## PbCsCO$_{3}$F in P$\bar{6}$m2, #187, silicon incorporated on the carbon sublattice, 1 out of 6
r²SCAN0 results
remark: doubtful: the cell's symmetry or starting geometry may have kept it from a lower structure
computed largest spacing between adjacent energy levels near the Fermi level: 5.907 eV
computed HOMO-LUMO gap: 5.907 eV
measured: undoped PbCsCO3F (P-6m2): band gap = 4.15 eV

## HgBeS$_{2}$(1 1 0) surface in I$\bar{4}$2d, #122, 3.8-Å-thick slab
HSE06 hybrid DFT results
computed energy gap: 3.55 eV

## SnIn$_{6}$Au$_{2}$(10$\bar{1}$0) surface in P$\bar{3}$m1, #164, 12.1-Å-thick slab
DFT (PBEsol) results
workfunction: 4.12 eV

## Al$_{3}$RhNb$_{2}$(10$\bar{1}$0) surface in P6$_{3}$/mmc, #194, 13.5-Å-thick slab
MS0 results
workfunction: 3.88 eV

## Ti2CoCu in Fm-3m, (110) surface, 6.3 Å film
HSE06 hybrid DFT results
average DOS within approximately ±0.2 eV of the Fermi level: 0.598 states/eV per atom

## Cd$_{4}$MgS$_{3}$Te$_{2}$ in Cm, #8
r2SCAN meta-GGA results
mean atomic volume: 28.8 A^3/atom

## Sn$_{2}$Pb$_{3}$S$_{2}$Se$_{3}$(11$\bar{2}$0) surface in R3m, #160, 8.4-Å-thick slab
DFT-LDA results
remark: doubtful: the cells may differ in a second way, such as a distortion that only some of them made, so their differences needn't come from the stated change
ionization potential: 4.72 eV

## Mo$_{3}$TaTi$_{2}$(11$\bar{2}$0) surface in P3m1, #156, 9.1-Å-thick slab
r2SCAN meta-GGA results
computed energy gap: 0.00 eV

## CaCO3 in P-1, neutral C interstitial, 30-atom cell, from the pure elements
DFT (PBEsol) results
E$_{f}$: 4.10 eV

## Ti2CrIr in P4/mmm
DFT-LDA results
average DOS within approximately ±0.4 eV of the Fermi level: 0.858 states/eV per atom

## HgMgSrBaN in Pmmm, #47
PET-OMat-S (machine-learned potential) results
mean atomic volume: 27.1 A^3/atom

## Pd$_{4}$RuTi$_{3}$ in P4/mmm, #123
optB88-vdW results
average DOS within approximately ±0.2 eV of the Fermi level: 0.549 states/eV per atom

## NbLa$_{3}$O$_{7}$ in Cmcm, #63, iridium incorporated on the niobium sublattice, 1 out of 4
HSE06 hybrid DFT results
computed largest spacing between adjacent energy levels near the Fermi level: 1.606 eV
computed HOMO-LUMO gap: 1.297 eV
net magnetic moment of the simulation cell (spin only): 2 μ_B
highest spin magnetic moment among all atomic sites: 1.074 μ_B
measured: undoped NbLa3O7 (phase not stated): band gap = 3.9 eV (powder)

## CaBa$_{2}$F$_{6}$(0 1 0) surface in Immm, #71, 8.9-Å-thick slab
HSE06 hybrid DFT results
ionization potential: 8.01 eV

## Al$_{3}$PtNb$_{2}$(10$\bar{1}$0) surface in P6$_{3}$/mmc, #194, 13.5-Å-thick slab
r2SCAN meta-GGA results
workfunction: 3.97 eV

## Hf2FeIr2CuGa2 in P-4m2, neutral Fe vacancy, 32-atom cell
DFT (PBEsol) results
average DOS within approximately ±0.4 eV of the Fermi level: 0.449 states/eV per atom
spin polarization near the Fermi level: 4.65 %
net magnetic moment of the simulation cell (spin only): 0.239 μ_B
highest spin magnetic moment among all atomic sites: 0.189 μ_B